Computed values

HSE gives Cs₂InBr₄Cl (I4mm) a formation energy from the elements of -1.6 eV atom⁻¹.
rev-vdW-DF2 gives TaPt₂S₂Se₄ (P3m1) a formation energy from the elements of -0.6 eV atom⁻¹.
BEEF-vdW predicts that In₃GaAl₃Sb₇ (R3m) (remark: doubtful: it includes the strain energy of another functional's geometry) has a formation energy from the elements of -0.1 eV atom⁻¹.
WC predicts that Fe₆IrGa (R-3m) has a net spin moment of 1.9 Bohr magnetons per atom.
r²SCAN predicts that FeNbF₆ (Fm-3m) (at 3 GPa) has an a-axis length of 7.917 Å, a mass density of 3.516 g/cm³, an average nearest-neighbor distance of 1.977 Å, a min. Fe–1NN distance of 1.982 Å, a maximum first-shell bond length around iron of 1.982 Å and a ΔV/V_0 of -2.852 %.
mTASK gives VReSe₃Te (Pm) (-1% biaxial strain in the (001) plane) an electronic density of states near the Fermi level (within about 0.2 eV) of 0.206 states/eV per atom.
GGA-PBEsol predicts that CrGaB₂O₆ (R-3) (+1.5% uniaxial strain along [0001]) (remark: doubtful) has an average electron effective mass of 2.60 m₀.
GGA-PBEsol gives Nb₃Ru₅Cu₄ (Pmmm) a bulk modulus of 243 GPa.
r²SCAN gives a freestanding sheet of Pb₂SeTe (remark: doubtful) a VBM depth below vacuum of 4.5 eV.
SevenNet-0 (machine-learned potential) gives iron(III) telluride (R-3) (remark: without LO-TO splitting) a top zone-centre optical mode of 171 cm⁻¹.
HSE predicts that TiRuNi3Al3 (Amm2) (+1.6% uniaxial strain along [100], other dimensions held) has a computed E_gap of 0.0 eV.
r²SCAN predicts that In₇N₃Sb₂As₂ (P1) (at 1 GPa) (remark: doubtful: a label or description may not fit the structure that was computed) has a maximum first-shell bond length around indium of 2.760 Å.
HSE06+D3 gives C₁₈H₁₀Cl₂O₂S₂ (P-1) an a-axis length of 3.954 Å, a unit-cell parameter b of 8.844 Å, a unit-cell parameter c of 11.22 Å, a mass density of 1.676 g/cm³, an average nearest-neighbor distance of 1.264 Å and a min. O–1NN distance of 1.224 Å. In experiments on it, a = 3.861, b = 8.825, c = 11.232 Å (single crystal, 130 K, single-crystal X-ray diffraction, on the paper's own axes).
HSE06+D3(BJ) predicts that NbSe2 (Pa-3) has a cell volume per atom of 21 Å³/atom. In the lab, NbSe2 (P-6m2) shows a volume of 21.56 Å³/atom (diffraction).
GGA-PBEsol predicts that zinc-blende iridium mononitride (remark: doubtful: two programs disagree under PBEsol) has an optical constant n at 589 nm of 2.670, an extinction coefficient at 589 nm of 4.499, an optical constant n at 193 nm of 1.100 and an extinction coefficient at 193 nm of 1.376.
LDA gives Rb2Sc2Bi2S (I4/mmm) (remark: doubtful: it includes the strain energy of another functional's geometry) a formation energy from the elements of -1.1 eV atom⁻¹.
SevenNet-0 (machine-learned potential) gives lutetium oxyfluoride (R-3m) a G_H of 68.20 GPa, a VRH-averaged elastic modulus E of 176.3 GPa, an elastic modulus C11 of 248.7 GPa, an elastic modulus C12 of 104.8 GPa, an elastic modulus C13 of 98.27 GPa and an elastic modulus C33 of 187.7 GPa.
GGA-PBEsol predicts that IrMn₈ (I4/mmm) (remark: not the ground state; doubtful) has a lowest ω_opt(Γ) (< 0 if imaginary) of 128.6 cm⁻¹.
r²SCAN gives SnHg₃S₄ (P-43m) (+1% biaxial strain in the (001) plane) a cell volume per atom of 28 Å³/atom.
LDA gives Cs2InI5 (P4/mmm) (remark: without LO-TO splitting) a top zone-centre optical mode of 156 cm⁻¹.
LDA gives C₈H₂Cl₄O₄ (C2/m) (at 4.5 GPa) (remark: doubtful) a directionally averaged hole effective mass (harmonic mean) of 3.194 m₀.
HLE17 predicts that Ga4P3Sb (I-42m) has an absorption edge at α = 10 μm⁻¹ of 2.318 eV, a reflectivity at 589 nm of 33.80 %, an optical constant n at 589 nm of 3.759, an extinction coefficient at 589 nm of 0.251, an optical constant n at 193 nm of 1.405 and an extinction coefficient at 193 nm of 2.511.
GGA-PBEsol gives NbCo3Te4 (P-43m) a mass density of 7.437 g/cm³, an average nearest-neighbor distance of 2.532 Å, an a-axis length of 5.585 Å and a mean bond length between the Co site and its 6 nearest neighbours of 2.606 Å.
LDA (VWN) gives triiron silicide (Fm-3m) (+2.4% uniaxial strain along [001], other dimensions held) an electronic density of states near the Fermi level (within about 0.2 eV) of 1.030 states/eV per atom, a mean carrier speed at the Fermi energy of 1.897 10⁵ m/s, a spin polarization P close to the Fermi level of 18.86 % and a largest atomic spin magnetic moment of 2.441 μ_B. Experiment gives unstrained Fe3Si (DO3, Fm-3m) an ordered moment of 2.23 μB (for Fe, D site, 8 nearest Fe neighbours, neutron diffraction).
PET-OMat-S (machine-learned potential) predicts that FeCu₃C₆N₆ (P-31m) (-1.5% biaxial strain in the (11-20) plane) has a cell volume per atom of 17 Å³/atom.
HSE predicts that PbSiGe₂ (Amm2) (-0.8% uniaxial strain along [100]) has an electronic density of states near the Fermi level (within about 0.2 eV) of 0.040 states/eV per atom.
GGA-PBEsol gives Ir₃B₂ (Imma) (-1% uniaxial strain along [001]) an electronic density of states near the Fermi level (within about 0.2 eV) of 0.360 states/eV per atom, an E_strain of 1.753 meV atom⁻¹ and a tension-positive uniaxial stress of -4.610 GPa.
WC gives Au₉InSn₂ (P-6m2) a computed E_gap of 0.0 eV.
r²SCAN+D3(BJ) gives Ti₂Pt₃S₄Se₆ (P3m1) (at 4 GPa) an electronic density of states near the Fermi level (within about 0.4 eV) of 0.315 states/eV per atom.
r²SCAN predicts that WNi5Al4 (P4/mmm) (-3% biaxial strain in the (001) plane) has an electronic density of states near the Fermi level (within about 0.2 eV) of 0.563 states/eV per atom and a mean in-plane stress (negative in compression) of -5.260 GPa.
r²SCAN+D3(BJ) gives copper indium telluride (Pm) (remark: without LO-TO splitting) a top zone-centre optical mode of 198 cm⁻¹.
r²SCAN predicts that Cd3MgZn2Se5Te (Cm) has an average electron effective mass of 0.12 m₀.